Calculated properties

formula & symmetry & functional & result & measured \\
\hline
Pt$_{31}$GeS$_{32}$ & Imm2 & r²SCANh & calculated electronic band gap E$_g$ with SOC included 0.96 eV; energy above the lowest-energy combination of other phases 17 meV atom⁻¹ & - \\
Rb10K9In(N3)20 & P1 & hybrid DFT (HSE06) & calculated electronic band gap E$_g$ with SOC included 4.41 eV & - \\
TlBa$_{24}$N$_8$F$_{23}$ & Cm & r²SCANh & calculated electronic band gap E$_g$ with SOC included 1.04 eV; density 5.18 g/cc; energy above the lowest-energy combination of other phases 80 meV atom⁻¹ & - \\
Mg$_5$Cd$_7$Sn$_{12}$As$_{24}$ & C2 & r²SCANh & calculated electronic band gap E$_g$ with SOC included 0.80 eV; density 5.14 g/cc; energy above the lowest-energy combination of other phases 0 meV atom⁻¹ & - \\
Ba12Lu23AuO48 & P1 & hybrid DFT (HSE06) & calculated electronic band gap E$_g$ with SOC included 2.91 eV & - \\
NiAl$_{32}$Sb$_{32}$ & P-43m & hybrid DFT (HSE06) & calculated electronic band gap E$_g$ with SOC included 1.11 eV & - \\
Zn$_3$WN$_4$ & P6$_3$mc & hybrid DFT (HSE06) & calculated electronic band gap E$_g$ with SOC included 3.93 eV; energy above the lowest-energy combination of other phases -121 meV atom⁻¹ & Zn3WN4 (Pmn21): band gap = 4.0 eV (powder, diffuse reflectance) \\
Sr$_{16}$PbBi$_7$PtSc$_7$O$_{48}$ & P-1 & r²SCANh & calculated electronic band gap E$_g$ with SOC included 1.77 eV; density 6.62 g/cc; energy above the lowest-energy combination of other phases 2 meV atom⁻¹ & - \\